Simulation summary

r2SCAN+SOC gives a neutral Rh-on-Pt antisite defect (Rh(Pt)) in RhPt (#129) (32-atom cell, Rh-rich) (remark: doubtful: it includes the strain energy of another functional's geometry) a formation energy E_f of -0.1 eV.
r2SCAN predicts that CsCuCdS2 (Cmme) has a B_0 of 23 GPa.
r2SCAN+SOC gives a neutral Ir-on-Sc antisite (14-fold site) in Sc3Ir2Cu (P4/mmm) (24-atom cell) an electronic density of states near the Fermi level (within about 0.4 eV) of 0.446 states/eV per atom.
GAM gives the (110) surface of Mg2SSe (#122) (8.2 Å film) an E_vac − E_CBM of 3.2 eV.
PBE0@PBE gives a (001) slab of ZrO2 (about 8 Å thick) an E_vac − E_CBM of 2.2 eV.
PBEsol predicts that a neutral Bi-on-Ni antisite in Ni3In2Bi (P-6m2) (36-atom cell) has an electronic density of states near the Fermi level (within about 0.4 eV) of 0.523 states/eV per atom.
r2SCAN+D3(BJ) predicts that a neutral Hf interstitial in Hf2Zr2TaSe10 (P-3m1) (45-atom cell) has a maximum host-atom displacement Δr_max of 0.081 Å.
r2SCAN predicts that Pt8Al (#139) has a lattice parameter a of 8.317 Å, a cell parameter along the c axis of 3.912 Å, a density of 19.49 g/cm^3, an average distance from each atom to its closest neighbor of 2.720 Å and a smallest interatomic separation of 2.702 Å.
r2SCAN+rVV10+SOC predicts that the (0001) surface of IrPt3Sb8 (#148) (7.5 Å film) (remark: doubtful: it includes the strain energy of another functional's geometry) has a specific surface energy of 1.4 J m-2.
PBEsol gives a neutral Po-site vacancy (V(Po)) in Ag2Ga2Se3Po (#5) (32-atom cell, from the pure elements) a formation energy E_f of 1.2 eV.
HSE06 predicts that a neutral Au-site vacancy (V(Au)) (site 3 of 3) in PdAu3 (#25) (32-atom cell, Pd-rich) (remark: doubtful: it includes the strain energy of another functional's geometry) has a formation energy E_f of 0.9 eV.
B3LYP predicts that Ag3PO4 (#2) has a calculated largest energy gap near the Fermi level of 2.221 eV and a calculated gap between the highest occupied and lowest unoccupied levels of 2.221 eV.
r2SCAN predicts that a neutral Al-on-Fe antisite defect (Al(Fe)) in FePd6Al (#123) (32-atom cell) has an electronic density of states near the Fermi level (within about 0.4 eV) of 0.684 states/eV per atom, a spin polarisation near the Fermi level of -13.16 %, a net spin magnetization integrated over the cell of 14.19 μ_B and a maximum local spin moment of 3.597 μ_B.
PBEsol+D3(BJ) gives the (100) surface of CsAgSe4 (#19) (8.6 Å film) a calculated minimum vertical band gap of 0.536 eV. Experimentally, bulk CsAgSe4 (P212121) has a band gap of 1.63 eV (optical diffuse reflectance).
HSE12 gives Ru6IrAg (#123) an electronic density of states near the Fermi level (within about 0.4 eV) of 0.769 states/eV per atom.
r2SCAN+rVV10 predicts that CsRb2Na15As6 (P31m) (remark: doubtful: the gap is so narrow that the bands may be inverted) has a directionally averaged hole effective mass (harmonic mean) of 0.898 m₀.